Simulation summary

| Formula | Symmetry | System | experiment | Functional | Remark | Result |
|---|---|---|---|---|---|---|
| monoclinic TiNbGe2Si2 | C2 | uniaxially strained by +0.5% along [100] | - | PBEsol | - | mean density of states in a window of roughly ±0.2 eV centred on EF 0.275 states/eV per atom; energy difference ΔE with respect to the unstrained lattice 0.328 meV atom⁻¹; σ_uniaxial (tensile > 0) 1.474 GPa |
| orthorhombic MnIr3 | Cmcm | under biaxial strain of -1% in the (001) plane | - | PBEsol | - | theoretical band gap 0.0 eV |
| rhombohedral BaAl2B2O7 | R32 | under biaxial strain of +3% in the (0001) plane | unstrained BaAl2B2O7 (R32): optical gap = 6.19 eV | HSE06@PBE | - | theoretical direct band gap 6.322 eV |
| Pb2ZrTiO6 | Pmm2 | +3.38% shear strain between [100] and [001] | - | PBEsol0 | - | theoretical band gap 4.5 eV |
| hexagonal yttrium oxide | P-3m1 | under biaxial strain of +3% in the (11-20) plane | unstrained Y2O3 (Ia-3): highest zone-centre phonon = 592 cm⁻¹ (powder, Raman) | PBEsol | without LO-TO splitting | top zone-centre optical mode 497 cm^-1 |
| CsYO2 | P63/mmc | - | - | HSE06 | - | theoretical band gap 4.3 eV |
| orthorhombic Ag5CuSn2 | Pmm2 | - | - | PET-MAD-S 1.6 (machine-learned potential) | - | bulk modulus 83 GPa |
| tetragonal TiTaO4 | P-4m2 | at 8 GPa | - | r²SCAN | - | mean density of states in a window of roughly ±0.2 eV centred on EF 0.431 states/eV per atom; spin polarization around the Fermi energy 79.56 %; largest local spin magnetic moment μ_spin 0.610 μ_B |
| InAlPSb | Pmm2 | - | - | PET-OMAD-S (machine-learned potential) | - | Hill-averaged shear modulus GH 25.68 GPa; Young's modulus (Voigt–Reuss–Hill average) 67.10 GPa; VRH Poisson's ratio 0.307; Vickers hardness (empirical model) 3.877 GPa; isotropic aggregate VP 4.500 km/s; transverse sound velocity vt of the polycrystalline aggregate 2.377 km/s |
| GaSe (gallium selenide) | - | free-standing 2D crystal | - | PBE | - | theoretical direct band gap 1.930 eV |
| ilmenite-type SnMnO3 | R-3 | - | - | PBEsol+U | - | largest local spin magnetic moment μ_spin 4.543 μ_B |
| rhombohedral Mg2Zn5O7 | R3m | - | - | r²SCAN | - | a-axis length 3.226 angstrom; lattice parameter c 55.24 angstrom; density 4.878 g/cm^3; avg. NN distance rNN 1.972 angstrom; smallest first-neighbour distance of oxygen 1.963 angstrom; longest O–X distance (X = first-shell neighbor) 1.982 angstrom |
| NbSSe | - | free-standing 2D crystal, in-plane strain: +0.75%, biaxial | - | PBE | - | avg. NN distance rNN 2.529 angstrom; thickness excluding van der Waals radii 3.215 angstrom; smallest first-neighbour distance of selenium 2.627 angstrom; longest Se–X distance (X = first-shell neighbor) 2.627 angstrom |
| tetragonal LiBiGe2O6 | P4/mmm | at 3 GPa | - | PBE | - | V/N 11 Å3/atom |
| tetragonal Sr2Mn2O5 | P4/mmm | relaxed from P4/mmm | Sr2Mn2O5 (Pbam): ordered moment = 3.44 μB (for Mn, at 20 K, by neutron diffraction, on a powder) | LDA | not the ground state | mean density of states in a window of roughly ±0.2 eV centred on EF 0.141 states/eV per atom; spin polarization around the Fermi energy 27.57 %; largest local spin magnetic moment μ_spin 3.127 μ_B |
| wurtzite aluminum antimonide | P6_3mc | - | AlSb (F-43m): static permittivity = 11.2 | LDA | doubtful | static εr 13 |
| orthorhombic BaTiO3 (barium titanate) | Amm2 | - | highest zone-centre phonon = 532 cm⁻¹ (Raman scattering) | PBEsol | without LO-TO splitting | top zone-centre optical mode 520 cm^-1 |
| trigonal In2SeS | P3m1 | P3m1 ordering, 33% unlike pairs | - | PBEsol0 | - | theoretical band gap 1.8 eV |
| orthorhombic MgCdZn2O4 | Amm2 | ε = +1.6% along [010], all other strain components zero | - | PBEsol | - | hole effective mass mh* harmonically averaged over directions 0.469 m_0; energy difference ΔE with respect to the unstrained lattice 1.374 meV atom⁻¹; σ_uniaxial (tensile > 0) 2.326 GPa |
| orthorhombic FeTaS4 | Cmmm | under biaxial strain of -0.5% in the (001) plane | - | PBE | - | total magnetic moment per atom 0.0 μB/atom |
| monoclinic NaHSeO4 (sodium hydrogen selenate) | P2_1/c | - | volume = 13.01 Å³/atom (diffraction) | PBE | - | V/N 14 Å3/atom |
| 6H-silicon carbide | P6_3mc | - | SiC (cubic, F-43m): smallest direct gap = 6.0 eV (300 K) | HSE06 | - | theoretical direct band gap 4.152 eV |
| orthorhombic NiAuGe2 | Pmn2_1 | - | - | PBE | doubtful | mean density of states in a window of roughly ±0.2 eV centred on EF 0.565 states/eV per atom |
| orthorhombic Sn2ZrTiO6 | Amm2 | under biaxial strain of -0.75% in the (001) plane | - | r²SCAN | - | a-axis length 7.780 angstrom; unit-cell edge length b 5.772 angstrom; lattice parameter c 6.090 angstrom; density 5.738 g/cm^3; avg. NN distance rNN 1.961 angstrom; smallest first-neighbour distance of tin 2.166 angstrom |
| hexagonal NbVN2 | P-6m2 | - | - | r²SCAN | - | ΔEf -1.3 eV atom⁻¹ |
| Ge3Si | P3m1 | +1.8% shear strain between [1-100] and [0001] | - | Tersoff (force field) | - | lowest q = 0 optical phonon frequency ν_opt (minus sign if imaginary) 119.1 cm^-1 |
| monoclinic ScCu3In2O6 | C2/m | uniaxially strained by +1% along [010] | - | PBEsol+U | - | me* 0.49 m_0 |
| trigonal Hf3TaNb2C6 | P-3m1 | under biaxial strain of -2.4% in the (11-20) plane | - | PBE | - | mean density of states in a window of roughly ±0.4 eV centred on EF 0.284 states/eV per atom; energy difference ΔE with respect to the unstrained lattice 29.01 meV atom⁻¹; ⟨σ∥⟩ (tension positive) -16.17 GPa |
| monoclinic PbWSe4 | P2/m | - | - | rev-vdW-DF2 | - | V/N 25 Å3/atom |
| rhombohedral YInN2 | R-3m | using the ScInN2 cell parameters | - | PBE | - | bulk modulus 262 GPa |
| CaMn2Ge2 | I4/mmm | - | volume = 18.92 Å³/atom (diffraction) | LDA | - | V/N 16 Å3/atom |
| B2 CoFe | - | at 3 GPa | Fe0.5Co0.5 (Pm-3m) at ambient pressure: saturation moment per atom = 2.42 μB (magnetization) | PBEsol | - | total magnetic moment per atom 2.2 μB/atom |